Experiment gives ThOSe (P4/nmm) a band gap of 1.65 eV (single crystal, single-crystal optical absorption). Calculations on thorium oxyselenide (ThOSe) in P4/nmm, no. 129 with DFT-HSE06 yield a HSE06 band gap of 1.61 eV.
Calculations on Fe8C in I4/mmm, no. 139 with DFT-r2SCAN yield an E_f of 0.05 eV atom⁻¹.
Calculations on PdSnBi in F-43m, no. 216 with DFT-r2SCAN yield an E_f of -0.21 eV atom⁻¹.
Calculations on Ta5Si3B in P6_3/mcm, no. 193 with DFT-PBE yield a mass density of 12.50 g/cc, a signed distance to the hull of all other phases (positive above) of 9 meV/atom, a cohesive energy (E_coh) of 7.37 eV atom⁻¹ and a DOS at the Fermi level of 0.43 per eV per atom.
With DFT-r2SCAN, we obtain for CeRuPb in P4/nmm, no. 129 a volume per atom of 24.3 A^3/atom.
Calculations on PbHfO3 in R3c with r2SCAN+rVV10 yield a net magnetic moment μ of 0.00 μ_B/atom.
With DFT-PBE, we obtain for OsGaAl2 in P42/mnm (no spin) a mass density of 7.22 g/cc and a cohesive energy (E_coh) of 4.85 eV atom⁻¹.
With r2SCAN+rVV10, we obtain for Pb2CdO2Br2 in Cmc2_1, no. 36 a volume per atom of 24.0 A^3/atom.
With r2SCAN+rVV10, we obtain for barium zirconium selenide (BaZrSe3) in Pnma, no. 62 (remark: the crystal is unstable) an energy to release solid Se of 1.60 eV per Se atom.
Calculations on NiMn2Cr2Se6 in R-3, no. 148 with DFT-r2SCAN yield an E_f of -0.74 eV atom⁻¹.
Calculations on La2U2O9 in P-3m1 with the learned potential PET-OMATPES, at its own relaxed structure and not DFT's yield a MLIP-relaxed volume of 15.32 A^3/atom, a formation energy ΔEf with structures relaxed and evaluated by a machine-learned interatomic potential of -3.309 eV atom⁻¹ and an energy relative to competing phases from a machine-learning potential at its own optimized geometries of 254 meV/atom.
With r2SCAN+rVV10, we obtain for K3Cd2Bi3 in Cmcm, no. 63 an E_f of -0.42 eV atom⁻¹.
With DFT-r2SCAN, we obtain for CaNiIn2 in Cmcm a bulk modulus B0 of 64 GPa.
Calculations on Cs2MgGe4 in Fddd, no. 70 with DFT-r2SCAN yield a net magnetic moment μ of 0.00 μ_B/atom.
With DFT-r2SCAN, we obtain for NdCd in Pm-3m a volume per atom of 28.4 A^3/atom.
Calculations on HfAuAl in P63mc with DFT-HSE06 yield a calculated energy band gap of 0.00 eV.
Calculations on MgInPTe in Pmn2_1, no. 31 with DFT-HSE06 yield a calculated Eg^dir of 1.94 eV and a mass density of 4.22 g/cc.
With DFT-r2SCAN, we obtain for Ir3Be4 in R-3, no. 148 an E_f of -0.57 eV atom⁻¹.
Experimentally, MnBi (P63/mmc) has a volume of 24.50 Å³/atom (diffraction). Calculations on manganese bismuth (MnBi) in P4/nmm, no. 129 with DFT-r2SCAN yield a volume per atom of 29.6 A^3/atom.
With r2SCAN+rVV10, we obtain for CuHgSbSe3 in Cmc2_1, no. 36 a net magnetic moment μ of 0.00 μ_B/atom.
In experiments on BaCu2Se2 (Pnma), the band gap is 1.63 eV (diffuse reflectance). With r2SCANh, we obtain for BaCu2Se2 in I4/mmm, no. 139 a calculated Eg^dir of 1.23 eV, a mass density of 6.51 g/cc and a signed distance to the hull of all other phases (positive above) of 26 meV/atom.
With DFT-HSE06, we obtain for Rb2Pt3O4 in Fmmm, no. 69 a volume per atom of 18.8 A^3/atom.
With DFT-r2SCAN, we obtain for OsPtAl2 in P4/mmm, no. 123 a calculated energy band gap of 0.00 eV.
Calculations on K2Ni2O3 in I4/mmm with DFT-r2SCAN yield a calculated Eg^dir of 1.67 eV.
Calculations on Rb2Ag3InTe4 in P4_2/mcm, no. 132 with DFT-HSE06 yield a calculated Eg^dir of 1.36 eV.
As measured, EuS (Fm-3m) has a net moment of 3.5 μB/atom (roughly, at a low temperature, by SQUID magnetometry, on a sintered polycrystal). Calculations on rock-salt europium sulfide in Fm-3m, no. 225 with DFT-r2SCAN yield a net magnetic moment μ of 3.50 μ_B/atom.
Calculations on hexagonal copper(II) sulfide with r2SCAN+rVV10 yield a net magnetic moment μ of 0.00 μ_B/atom.
With r2SCAN+rVV10, we obtain for LiBaFeSe3 in C2/m, no. 12 a volume per atom of 25.1 A^3/atom.
With DFT-r2SCAN, we obtain for TcMn6Ir6 in P4/mmm, no. 123 a calculated energy band gap of 0.00 eV.
When Ga0.25Al0.75As (alloy, F-43m) is measured, the smallest direct gap is 2.42 eV (300 K, Schottky barrier photoresponse). Calculations on ordered Ga0.25Al0.75As in P-4m2, no. 115 with DFT-HSE06 yield a calculated Eg^dir of 2.07 eV.
Calculations on NiFe2OF6 in Cc, no. 9 with r2SCAN+U yield a calculated Eg^dir of 0.27 eV.
With DFT-r2SCAN, we obtain for LiAgZn2F6 in Immm, no. 71 an E_f of -2.39 eV atom⁻¹.